DFT results

InGaSe₂, two-dimensional structure, +0.75% equibiaxial in-plane strain
functional: optB86b-vdW
remark: doubtful
electron affinity: 4.56 eV

SnSSe (space group No. 187)
functional: PBE+D3(BJ)
density: 5.561 g/cm³
mean distance to the nearest neighbour: 2.725 Å
lattice constant a: 3.721 Å
lattice constant c: 11.45 Å
mean distance from the Sn site to its 6 nearest neighbours: 2.725 Å

Gd₂SiWO₈ (space group No. 82)
functional: PBEsol
lattice constant a: 5.078 Å
lattice constant c: 11.04 Å
density: 7.635 g/cm³
mean distance to the nearest neighbour: 1.835 Å

TaW₂MoS₈ (space group No. 156), uniaxial strain ε = -1.5% along [11̄00]
functional: r²SCAN+D3(BJ)
density of states within about 0.4 eV of the Fermi level: 0.164 states/eV per atom
energy relative to the unstrained cell: 2.992 meV/atom
uniaxial stress, positive in tension: -3.410 GPa

SnGe3 (space group P3m1), -1.2% uniaxial strain along [0001]
functional: PBEsol
volume: 25.5 Å³ per atom

InS, two-dimensional structure
functional: HSE06@PBE
ionization energy: 6.18 eV

WMoO6 (space group P4mm)
functional: PBE
remark: doubtful: the gap is so narrow that the bands may be inverted
hole mass (harmonic mean over directions): 1.674 m_e

Rb₂Fe₂ZnO₄ (space group No. 15)
functional: r2SCAN
largest spin moment on one atom: 3.480 μB

CdSnO₂ (space group No. 99)
functional: r²SCAN+D3(BJ)
remark: without LO-TO splitting
highest zone-center phonon: 502 cm⁻¹

CoPd₂NiGe₄ (space group No. 6)
functional: LDA
shortest distance from Co to its first shell of neighbours: 2.360 Å
longest distance from Co to its first shell of neighbours: 2.896 Å

GaAl₂PAs₂ (space group No. 8), ε_biax = -1.5% in the (001) plane
functional: SevenNet-0+D3(BJ) (machine-learned potential)
energy relative to the unstrained cell: 3.610 meV/atom
mean in-plane stress, positive in tension: -1.757 GPa

monoclinic HfO2 (space group P21/c), -1.5% biaxial strain in the (001) plane
functional: MACE-MPA-0 (machine-learned potential)
volume: 11.6 Å³ per atom
measured: unstrained HfO2 (P21/c): volume = 11.53 Å³/atom (diffraction)